First-principles data

delafossite CuLaO2 by vdW-DF2 (remark: without LO-TO splitting) → ω_max(Γ) 592 cm^-1; vs experimental value: highest zone-centre phonon 652 cm⁻¹ (3-layer polytype, powder, Raman)